DFT results

With HISS+SOC, we obtain for PbSeO4 in P2_1/c a calculated band gap of 5.5 eV. When PbSeO4 (P21/c) is measured, the band gap is 4.3 eV (powder, diffuse reflectance).
Calculations on NiCo2Pt in P3m1 with PBEsol+DMFT yield a calculated band gap of 0.0 eV.
Calculations on the PrCoGe (1 0 0) surface in P4/nmm (6.1 Å thick) with DFT-PBEsol yield a calculated band gap of 0.0 eV.
Calculations on BaSrPt2Al12 in I4/mmm with DFT-r2SCAN yield a calculated band gap of 0.0 eV.